Calculated properties

DFT (PBE) gives the (110) face of chalcopyrite cadmium germanium arsenide (4.3 Å thick layer) a computed band gap of 0.9 eV. Measurements on bulk CdGeAs2 (I-42d) find a band gap of 0.57 eV.
HSEsol gives trigonal TiAsCl (P3m1, no. 156) a computed band gap of 1.1 eV.
DFT (PBEsol) gives SnPtTe4 (Imma) a computed band gap of 0.0 eV.
PBE+D3 predicts that the (11-20) face of trigonal Al3PAs2 (P3m1, no. 156) (6.0 Å thick layer) has a computed band gap of 0.4 eV.
HSE06@PBE gives a 2D slab of monoclinic ordered W0.5Mo0.5S1.5Se0.5 (Cm, no. 8) (layer number N = 1) a computed band gap of 2.2 eV.
DFT-LDA predicts that tetragonal ordered Ba0.5Ca0.5WO4 (I-4, no. 82) has a computed band gap of 4.2 eV.
HSE06@PBE gives the (11-20) face of rhombohedral Li3AgPCl (R3m, no. 160) (7.1 Å thick layer) a computed band gap of 2.6 eV.
DFT (PBE) gives the (110) face of tetragonal NiCuZn2 (P4/mmm, no. 123) (3.8 Å thick layer) a computed band gap of 0.0 eV.
PBE0 predicts that CdIn2S4 (Ama2) has a computed band gap of 2.8 eV. In experiments on CdIn2S4 (spinel, Fd-3m), the band gap is 2.3 eV.
rev-vdW-DF2 predicts that a 2D slab of monoclinic YVS6 (Pm, no. 6) (2L) has a computed band gap of 0.0 eV.
HSE06 hybrid DFT gives the (010) face of monoclinic Ge3SSeTe (Cm, no. 8) (8.0 Å thick layer) a computed band gap of 1.4 eV.
HSE06 hybrid DFT predicts that the (11-20) face of rhombohedral KScO2 (R-3m, no. 166) (4.8 Å thick layer) has a computed band gap of 3.3 eV.